DFT results

r2SCAN+rVV10 run on Cu3NbTe3Se [R3m, No. 160] finished: B_0 = 39 GPa
r2SCAN+U run on Cs2HgPu3O12 [P-1, No. 2] finished: electron occupation of the 5p subshell per cesium atom = 5.9, centroid of the occupied Cs 5p PDOS (E_VBM = 0) = -6.58 eV, electron occupation of the 5d subshell per mercury atom = 9.7, centroid of the occupied Hg 5d PDOS (E_VBM = 0) = -5.16 eV, electron occupation of the 6d subshell per plutonium atom = 1.6, centroid of the occupied Pu 6d PDOS (E_VBM = 0) = -3.53 eV
r2SCAN run on Y2Rh2Cu [C2/c, No. 15] finished: interband ε_2 at 0.5 eV = 42, interband ε_2 at 0.75 eV = 40, interband ε_2 at 1 eV = 34, interband ε_2 at 1.25 eV = 29, interband ε_2 at 1.5 eV = 23, interband ε_2 at 2 eV = 21
r2SCAN+rVV10 run on BaPuBr6 [R-3, No. 148] finished: heat of formation = -1.90 eV atom⁻¹
r2SCAN run on NiIrZn [C2/m, No. 12] finished: V/N = 12.7 Å³ per atom
r2SCAN run on Pt8SiB2 [C2/m, No. 12] finished: interband ε_2 at 3 eV = 14, interband ε_2 at 5 eV = 7.7
HSE06 run on Ba2AgWO6 [C2/m, No. 12] finished: computed direct band gap = 1.92 eV, computed band-gap energy (incl. SOC) = 1.86 eV
r2SCAN run on VFe4Ir [C2/m] finished: magnitude of the V spin magnetic moment with spin-orbit coupling = 1.70 μ_B, magnitude of the Fe spin magnetic moment with spin-orbit coupling = 2.84 μ_B, magnitude of the Ir spin magnetic moment with spin-orbit coupling = 0.67 μ_B, total spin moment M_spin with spin–orbit coupling (SOC) = 9.57 μB per formula unit
r2SCAN run on Sc4Zn3In [R-3m, No. 166] finished: net spin moment = 0.00 μ_B/atom
r2SCAN run on Sr3Au4Ga2 [C2/m, No. 12] finished: d_NN(Au–Ga) = 2.60 Å, d_NN(Sr–Au) = 3.17 Å
r2SCAN+rVV10 run on CsCa2Br5 [Immm, No. 71] finished: heat of formation = -2.25 eV atom⁻¹
r2SCAN + spin-orbit coupling run on CaCo2GeN [Cmcm, No. 63] finished: orbital moment μ_L of Co for spins parallel to the c axis = 0.053 μ_B, Co orbital moment for magnetization along the a axis = 0.046 μ_B
r2SCAN+rVV10 run on VO2F [Pnma, No. 62] finished: K/G = 1.21, v_l = 4.68 km/s, shear-wave speed c_s = 2.93 km/s, mean sound velocity v_m = 3.23 km/s, θ_Debye = 423 K, glass limit of κ_lat = 1.1 W m-1 K-1
r2SCAN run on Ir3Sn4 [R-3m, No. 166] finished: width of the hyperbolic frequency range = 0.00 eV, interband ε_2 averaged over 800–2500 nm = 28
r2SCAN run on ScPd3Si2 [C2/m] finished: heat of formation = -0.82 eV atom⁻¹
r2SCAN+U shifted to the HSE06 gap run on NiSO4 [Pmn21, No. 31] finished: refractive index for 589 nm light polarised parallel to the a-axis = 1.74, real part of the refractive index for E ∥ b at 589 nm = 1.78, n_c(589 nm) = 1.79; vs observed: NiSO4 (Cmcm): refractive index = 1.723 (powder, at 589 nm, greatest principal value, grain immersion in white light), refractive index = 1.695 (powder, at 589 nm, least principal value, grain immersion in white light)
r2SCAN run on SrAs2O6 [C2/c, No. 15] finished: V/N = 13.0 Å³ per atom
r2SCAN+rVV10 run on C36H24Cl4N2O8 [P-1, No. 2] finished: mean Bader charge on carbon atoms = 0.25 e, mean Bader charge on hydrogen atoms = 0.19 e, mean Bader charge on oxygen atoms = -1.25 e, mean Bader charge on nitrogen atoms = -1.39 e, mean Bader charge on chlorine atoms = -0.21 e
r2SCAN+rVV10 shifted to the HSE06 gap run on Rb4(O2)Br3 [C2/c, No. 15] finished: E_onset (direct absorption, α = 1/μm) = 4.55 eV, computed optical absorption onset relative to E_g = 1.73 eV, E_onset (direct absorption, α = 10/μm) = 4.72 eV, linear absorption coefficient (direct transitions, 589 nm) = 0.00 per μm, theoretical maximum power conversion efficiency of a 0.5 μm thick solar cell from direct absorption = 0.6 %
r2SCAN+rVV10 run on CsHg2InI4 [P1, No. 1] finished: electron occupation of the 5p subshell per indium atom = 1.7, electron occupation of the 5p subshell per iodine atom = 5.3, centroid of the occupied I 5p PDOS (E_VBM = 0) = -1.60 eV
r2SCAN run on In5Bi [C2/m, No. 12] finished: unscreened free-carrier plasma energy ħω_p = 7.71 eV, lowest of the three principal unscreened plasma energies = 7.19 eV, lowest-energy plasmon = 11.22 eV, localised surface plasmon Q factor (−ε_1/ε_2) for 633 nm light = 1.2, solar absorptance at zero transmittance = 16 %, luminous transmittance of a 10 nm thick film = 13 %
r2SCAN run on La2Y2In3 [Cmmm, No. 65] finished: net spin moment = 0.00 μ_B/atom
r2SCAN run on ScHfGe4 [Amm2] finished: Sc 3d partial density of states at the Fermi level per eV per Sc atom = 0.43, Hf 5d partial density of states at the Fermi level per eV per Hf atom = 0.37, Ge 4s partial density of states at the Fermi level per eV per Ge atom = 0.020, Ge 4p partial density of states at the Fermi level per eV per Ge atom = 0.16
r2SCAN+rVV10 run on PbSe3 [P21/m, No. 11] finished: V/N = 29.5 Å³ per atom